Simulation summary

Task: estimate the DFT-r2SCAN result for orthorhombic WMoRu₃Ir₃ (Amm2).
Answer: average volume per atom 14.2 Å3/atom

Q: What does DFT-PBEsol give for aluminum?
A: The average volume per atom is 16.2 Å3/atom.
Experimentally, it has a volume of 16.60 Å³/atom (diffraction).